PET-OMAD-S (machine-learned potential) gives high-pressure cubic PdF2 a G_VRH of 23.94 GPa, a Hill-averaged Young's modulus of 67.15 GPa, a C11 of 137.6 GPa, a C12 of 103.2 GPa, a C44 of 29.88 GPa and a Poisson's ratio (Voigt–Reuss–Hill average) of 0.402.
HISS predicts that Ti5Mo4Ir in P4/mmm, #123 has a V/N of 15 Å³ per atom.
r2SCAN predicts that TiWRu3Al3 in Pmm2 has a density of 8.837 g/cm^3, a ⟨d_NN⟩ of 2.623 Å, a unit-cell parameter a of 2.907 Å, a unit-cell parameter b of 4.294 Å and a cell length c of 9.272 Å.
LDA gives TlVF8 in Amm2 a formation energy from the elements of -2.5 eV/atom.
PET-OMat-S (machine-learned potential) predicts that Ag3AuSb4Te4 in P1, #1 (Cm-type ordering) has a V/N of 29 Å³ per atom.
AM05 predicts that Ti2Co2Pd2GaAl in P-4m2, #115 (using the Mn2Co2Pd2GaAl cell parameters) has a density of states within about 0.2 eV of the Fermi energy of 0.911 states/eV per atom, a spin polarization ratio near the Fermi energy of -2.72 % and a highest spin moment of any atom of 0.155 μ_B.
SevenNet-l3i5 (machine-learned potential) predicts that Ca3MgO12 in C2, #5 has a formation energy from the elements of -1.3 eV/atom.
PBEsol gives Cs2MoI6 in P-3m1 a density of 5.209 g/cm^3, a ⟨d_NN⟩ of 3.004 Å, a unit-cell parameter a of 7.918 Å, a cell length c of 6.594 Å and an average distance from the Mo site to its 6 nearest neighbors of 2.742 Å.
PET-OMat-S (machine-learned potential) predicts that Ni5GaP in P4/mmm, #123 ((100) plane strained biaxially by +1.6%, remaining dimensions unchanged) has a strain energy of 7.160 meV per atom and an average of the two in-plane principal stresses (tension taken as positive) of 5.892 GPa.
PBEsol+DMFT gives 1T-NbS2 in P-3m1, #164 a largest long-lived d-shell local moment in the paramagnetic state of 0.151 μ_B, an instantaneous d-shell moment (maximum over sites) of 1.675 μ_B and a quasiparticle mass enhancement of 1.115.
PBEsol gives Ca2V3O8 in C2/m, #12 ((001) plane strained biaxially by +1.5%, remaining dimensions unchanged) a net spin moment of 0.2 μ_B/atom.
GW (G0W0@HSE06) predicts that Be4Zn2Se5Te in P3m1 (+1% biaxial strain in the (0001) plane) has a calculated energy gap of 3.5 eV.
PBEsol predicts that MgTiAg4 in Cmmm, #65 (+1.5% axial strain in the [100] direction) has a V/N of 17 Å³ per atom.
r2SCAN predicts that Ag4Al3GaTe8 in Cm, #8 has a calculated energy gap of 0.0 eV.
PBEsol predicts that NaLiPb2Cl6 in R3, #146 (using the NaLiSn2Cl6 cell parameters) has an incompressibility of 21 GPa.
PBEsol gives Ti4ZnRh in P4/nmm, #129 (+0.75% axial strain in the [110] direction) a V/N of 15 Å³ per atom.
MS1 predicts that Mg3La3Pt2Pd in P-62m (+0.5% biaxial strain in the (0001) plane) has a V/N of 23 Å³ per atom.
r2SCAN gives FeTi2Si2 in C2/m, #12 (-1% (001) biaxial strain) a longest Fe bond length in the first coordination shell of 2.308 Å and a strain perpendicular to the (001) plane of 0.560 %.
TM predicts that TaPt6Sb in P4/mmm, #123 has a density of states within about 0.2 eV of the Fermi energy of 0.709 states/eV per atom.
MACE-MPA-0 (machine-learned potential) gives BaNi4InO7 in F-43m a min. optical phonon freq. at Γ (imag. as negative) of -118.1 cm⁻¹.
HSE12s predicts that ZrTiSSe3 in Pm, #6 has a calculated direct band gap of 0.832 eV.
r2SCAN gives AgAlS2 in P42/m a G_VRH of 6.08 GPa, a Hill-averaged Young's modulus of 15.25 GPa, a C11 of 17.71 GPa, a C12 of -0.72 GPa and a C13 of 3.89 GPa.
PBEsol predicts that CsLi3Ta4O12 in Im-3, #204 has a V/N of 12 Å³ per atom.
PBEsol predicts that RbAuS2O8 in P-1 has a formation energy from the elements of -1.3 eV/atom.
BEEF-vdW predicts that C4H10Cl2N6O4Zn in P2_1/c, #14 has a V/N of 11 Å³ per atom. Measurements on it find a volume of 10.23 Å³/atom (diffraction).
mBEEF predicts that AgCu5Sn2 in Pmm2 has a density of states within about 0.2 eV of the Fermi energy of 0.241 states/eV per atom.
PBEsol predicts that ZrCoGa5 in P4/mmm, #123 (using the LuCoGa5 cell parameters) has a density of states within about 0.2 eV of the Fermi energy of 0.394 states/eV per atom.
PBEsol predicts that TiFe2Al in P4/mmm (-0.75% biaxial strain in the (100) plane) (remark: without LO-TO splitting) has a highest-frequency Γ mode without LO–TO splitting of 377 cm⁻¹.
r2SCAN predicts that LaInH6 in R-3m has a V/N of 11 Å³ per atom.
r2SCAN+D3(BJ)-ATM gives C2H2N2O in Pnma, #62 (at p = 3 GPa) a V/N of 9 Å³ per atom.
r2SCAN predicts that FeCo15Ni4 in P4/mmm, #123 (at p = 5 GPa) has a net spin moment of 1.6 μ_B/atom.
SCAN gives In3GaAs2Sb2 in Pmm2, #25 (remark: doubtful: it includes the strain energy of another functional's geometry) a formation energy from the elements of -0.2 eV/atom.